- layered antiperovskite Na$_{4}$OI$_{2}$: AM05 heat of formation -1.36 eV per atom
- Lu2Si2O7 in C2/m: BLYP volume per atom 13.3 Å³/atom; vs measured: volume = 12.51 Å³/atom (293 K, diffraction)
- Cu2CdSnSe4 in I-42m, on the lattice of Cu2ZnSnSe4: HISS theoretical E$_{g}$^dir 1.177 eV; vs measured: unstrained Cu2CdSnSe4 (tetragonal, I-42m): band gap = 0.89 eV
- Zr$_{6}$GaAl in P$\bar{6}$m2: PET-OMat-S (machine-learned potential) C$_{44}$ 54.96 GPa, ν (Hill average) 0.294, polycrystalline longitudinal sound velocity 4.990 km/s, transverse sound velocity v$_{t}$ of the polycrystalline aggregate 2.694 km/s, Debye temperature from elastic constants 324.6 K